First-principles data

We ran GGA-PBEsol on Li$_2$SrSnS$_4$ [I$\bar{4}$2m] (-1.2% uniaxial strain along [100]) and found that its volume is 21.5 Å³ per atom. Experimentally, unstrained Li2SrSnS4 (I-42m) has a volume of 21.94 Å³/atom (296 K, diffraction).
We ran GGA-PBEsol on HfZrGe$_4$Si$_2$O$_{16}$ [C2/m] (-1.5% biaxial strain in the (001) plane) and found that its volume is 9.6 Å³ per atom.
When zinc-blende GaSb [F-43m] is calculated with GGA-PBE, the volume is 30.0 Å³ per atom.
We ran GGA-PBEsol on In2AlP3 [P3m1] and found that its volume is 23.7 Å³ per atom.
We ran PET-MAD-S 1.6 (machine-learned potential) on YScSi$_2$O$_7$ [C2] (+1.2% biaxial strain in the (001) plane) and found that its volume is 12.3 Å³ per atom.
We ran WC on Hf4ZrO10 [C2/m] and found that its volume is 10.7 Å³ per atom.
When Ni3Te2 [P21/m] (-0.5% biaxial strain in the (001) plane) is calculated with GGA-PBEsol, the volume is 16.5 Å³ per atom. In the lab, unstrained Ni3Te2 (P21/m) shows a volume of 17.41 Å³/atom (diffraction).
We ran r²SCAN on La-123 (La-123) (at 10 GPa) and found that its volume is 12.9 Å³ per atom.
We ran r²SCAN on ThCr2Si2-type BaRu$_2$As$_2$ and found that its volume is 21.5 Å³ per atom.
We ran GGA-PBEsol on TaVO$_4$ [P$\bar{4}$2$_1$m] (no spin) and found that its volume is 10.7 Å³ per atom.
When ordered ZnS$_{0.6}$Se$_{0.4}$ [R3m] (+1.5% biaxial strain in the (10-10) plane) is calculated with GGA-PBE, the volume is 21.8 Å³ per atom.
We ran r²SCAN on HfNbN$_2$ [C2/m] (C2/m order) and found that its volume is 11.2 Å³ per atom.
When NbTaCSi [R3m] is calculated with r²SCAN, the volume is 14.1 Å³ per atom.
We ran GGA-PBEsol on CdZnS2 [P3m1] (+2% biaxial strain in the (10-10) plane) and found that its volume is 22.4 Å³ per atom.
When CdZn$_3$S$_3$Se [P3m1] (+4.5% biaxial strain in the (0001) plane) is calculated with Stillinger-Weber (force field), the volume is 23.0 Å³ per atom.
When ordered AlAs$_{0.25}$P$_{0.75}$ [P$\bar{4}$3m] is calculated with GFN1-xTB (tight binding), the volume is 21.4 Å³ per atom.